{"formula": "Na2Ti2As2O", "sg": "I4/mmm", "xc": "DFT-r2SCAN", "mean atomic volume [A^3/atom]": 17.9}
{"formula": "LiAlSi2O6", "sg": "C2/c", "xc": "vdW-DF2", "mean atomic volume [A^3/atom]": 10.3, "observed": "volume 9.74 Å³/atom (diffraction)"}